Calculated properties

La2 Ni1 O4 (Cmce, #64) / r2SCAN+U / maximum local magnetic moment: 1.61 μ_B / μ_0M_s: 0.00 T / energetic preference for ferromagnetism over the lowest-lying alternative ordering: -120 meV per magnetic atom; vs experiment: ordered moment 1.7 μB (for Ni, roughly, by neutron diffraction)
F6 Hg1 Mn1 (R3̄, #148) / r2SCAN+U / calculated smallest direct band-gap energy E_g,dir: 2.94 eV
I5 Pd1 Rb2 (C2/m, #12) / r2SCAN+rVV10 / E_f: -0.96 eV atom⁻¹
Ga2 Hf2 Sn1 (Fdd2, #43) / DFT-r2SCAN / cell volume per atom: 18.8 Å³ per atom